formula; space group; case; theory; remark; result; observed
MoSiC2; P3m1; B substituting for Si (site 2 of 2), 1 in 8; PET-OMAD-S (machine-learned potential); -; ΔE_sub 1.93 eV; -
SnSSe; P3m1; P substituting for S (site 2 of 3), 1 in 12; PBE+D3(BJ); -; ΔE_sub 1.92 eV; -
GaAlN2; #156; -; PBEsol; doubtful: it includes the strain energy of another functional's geometry; enthalpy of formation -0.98 eV per atom; -
YSiGeTaO8; #119; -; PBE; -; average volume per atom 11.8 Å³/atom; -
PdNiGeSi; #25; (110)-oriented surface, 4.6 Å thin film; PBEsol; -; "average nearest-neighbor distance ⟨d_NN⟩ 2.417 angstrom; geometric slab thickness excluding atomic radii 2.594 angstrom; minimum interatomic distance 2.365 angstrom"; -
γ-gallium monoselenide; #160; -; PBE+D3(BJ); -; harmonic mean of the directional hole effective masses 0.205 m_e; GaSe (phase not stated): hole mass 0.5 m_e (density-of-states, approximate value, p-type, Hall constant)
ZrHfN2; P4/mmm; (110) surface, 6.8 Å film; PET-OMat-S (machine-learned potential); -; surface energy per unit area 1.13 J/m²; -
β-platinous iodide; -; (010)-oriented surface, 12.8 Å thin film; optB88-vdW; -; ionisation energy 5.80 eV; -
CdSnSbBi; #160; -; PET-MAD-S 1.6 (machine-learned potential); -; enthalpy of formation -0.03 eV per atom; -
lithium scandium oxide; #141; neutral V_Sc center, 32-atom supercell, referenced to the pure elements; MACE-MPA-0 (machine-learned potential); -; formation enthalpy 12.94 eV; -
B2 nickel monoaluminide; #221; (110)-oriented surface, 4.1 Å thin film; LDA; -; vacuum work function 4.86 eV; work function 4.81 eV (CsCl structure (B2), (110) face, photoemission low-energy cutoff)
VPBr; #156; 2D sheet, 3-layer; PBE+D3(BJ); -; "average nearest-neighbor distance ⟨d_NN⟩ 2.429 angstrom; thickness d from the bottommost to the topmost atom 14.61 angstrom; mean interlayer distance 5.788 angstrom"; -
diaspore (HAlO2); -; (010)-oriented surface, 4.3 Å thin film; PBE; -; E_vac − E_CBM 4.58 eV; -
Sn3Si3N8; #174; Bi_Si center, 1 of 6 replaced; PBEsol; doubtful: the k-mesh, or the interpolation on it, may be too coarse; "net magnetic moment of the simulation cell (spin only) 0.314 μ_B; max. atomic spin moment m_s 0.061 μ_B"; -
Ti2NbAl3; P-3m1; -; PBEsol; -; min. optical phonon freq. at Γ (imag. as negative) 93.78 1/cm; -
D03 trimanganese silicide; -; (110)-oriented surface, 7.9 Å thin film; PBEsol; -; vacuum work function 4.85 eV; -
HfZrTaNb2N5; Imm2; -; r2SCAN; -; average volume per atom 11.2 Å³/atom; -
alpha-cristobalite silicon(IV) oxide; -; (001)-oriented surface, 5.3 Å thin film; HSE06; -; calculated minimum direct energy gap 4.998 eV; bulk SiO2 (P42/mnm): optical gap 8.75 eV (single crystal, 290 K, optical absorption threshold)
ZnTi4As4Se; #139; -; PBEsol; -; calculated energy gap 0.00 eV; -
tetragonal zirconium(IV) oxide; -; (100)-oriented surface, 5.4 Å thin film; r2SCAN; -; ionisation energy 4.94 eV; -
Mg2TiGeO6; #146; -; PBE+U; -; ΔE_mix vs. R-3 MgTiO3 and R-3 MgGeO3 22.10 meV/atom; -
In3NAs2; #156; (11-20)-oriented surface, 8.1 Å thin film; PBEsol; -; E_vac − E_CBM 4.49 eV; -
hafnium zirconate; #11; (010)-oriented surface, 3.6 Å thin film; PBE; -; ionisation energy 6.06 eV; -
NaBiO3; R-3c; -; PBEsol; -; "elastic modulus C33 152.3 GPa; elastic modulus C44 41.50 GPa; Γ-point frequency of the computational cell's topmost phonon branch 635.1 1/cm; ν (Hill average) 0.308; polycrystalline longitudinal sound velocity 4.865 km/s; transverse sound velocity v_t of the polycrystalline aggregate 2.563 km/s"; -
W2MoReSe8; -; 2D sheet; r2SCAN; -; net magnetization 0.08 Bohr magnetons per atom; -
WSSe; -; 2D sheet; PBEsol; doubtful; E_vac − E_CBM 3.91 eV; -
GeBi2S2Te2; -; Se_S center (6-fold site) in a sheet, 1 of 8 replaced; PBE; doubtful; E_vac − E_CBM 5.10 eV; -
2H-stannic sulfide; -; Sb_Sn center, 1 of 9 replaced; r2SCAN; doubtful; "net magnetic moment of the simulation cell (spin only) 0.481 μ_B; max. atomic spin moment m_s 0.077 μ_B"; -
europous oxide; #225; (110)-oriented surface, 8.8 Å thin film; PBEsol; doubtful; "electronic density of states near the Fermi level (within about 0.2 eV) 0.850 states/eV per atom; DOS spin polarization near E_F 92.32 %"; -
TiVCo4Sn2; #123; -; PBEsol; -; average volume per atom 13.3 Å³/atom; -
Lu2Si4TaNbO16; #115; -; r2SCAN; -; CBM effective mass 2.07 m_e; -
MoSSe; #187; P_Se center, 1 of 8 replaced; HSE06; -; calculated E_gap (HOMO-LUMO) 0.000 eV; -